First-principles data

Q: What does PET-OMat-S (machine-learned potential) give for Sc$_4$BiTe$_3$ (space group I4/mmm, #139)?
A: The volume is 26.1 Å³ per atom.

Q: What does rev-vdW-DF2 give for substitutional In on the Cd site in Ba$_2$Cd (space group I4/mmm, #139) (1/9 substitution) (remark: doubtful: it includes the strain energy of another functional's geometry)?
A: The substitution energy is -0.35 eV.

Q: What does DFT-HSE06 give for substitutional Li on the Ag site in La$_2$NiAgZn (space group P2$_1$/m, #11) (25% Li-doped)?
A: The density of states within about 0.4 eV of the Fermi level is 0.614 states/eV per atom.

Q: What does DFT-PBEsol give for NaCd$_2$InS$_4$ (space group I$\bar{4}$2m, #121)?
A: The elastic constant C13 is 43.55 GPa, the elastic constant C33 is 52.37 GPa, the elastic constant C44 is 20.20 GPa, the Poisson's ratio (Hill average) is 0.375, the longitudinal speed of sound in a polycrystal is 4.058 km/s and the transverse speed of sound in a polycrystal is 1.814 km/s.

Task: estimate the BLYP result for a (100)-oriented surface of PdCu$_3$ (space group I4/mmm, #139) (film thickness 5.5 Å) (remark: doubtful: the k-mesh, or the interpolation on it, may be too coarse).
Answer: work function 4.25 eV

Task: estimate the DFT (LDA) result for Ni$_9$Si$_2$Sb (space group P4/mmm, #123).
Answer: density of states within about 0.4 eV of the Fermi level 0.570 states/eV per atom

Task: estimate the MACE-MPA-0 (machine-learned potential) result for a (001)-oriented surface of Al$_2$Ge$_2$O$_7$ (space group C2/c, #15) (film thickness 9.1 Å).
Answer: surface energy 1.07 J/m²

Task: estimate the DFT-HSE06 result for ordered Mg$_{0.25}$Zn$_{0.75}$S (space group Cm, #8).
Answer: theoretical band gap 3.51 eV
In the lab, Mg0.25Zn0.75S (alloy, P63mc) shows a band gap of 3.95 eV (film, 300 K, optical transmission).

Q: What does DFT-PBEsol give for K$_2$CrOF$_5$ (space group Cmcm, #63)?
A: The energy of formation is -2.59 eV per atom.

Task: estimate the rMGGAC result for CrIr3 (space group Pm-3m).
Answer: net moment 0.37 μB per atom

Task: estimate the MACE-MPA-0 (machine-learned potential) result for substitutional Zn on the Al site in TiRuRhAl (space group F$\bar{4}$3m, #216) (1/8 substitution).
Answer: substitution energy 1.34 eV

Q: What does PBEsol+DMFT give for Co2NiB (space group C2)?
A: The largest lasting moment of a d shell in the paramagnet is 0.675 μB and the largest instantaneous moment of a d shell is 1.556 μB.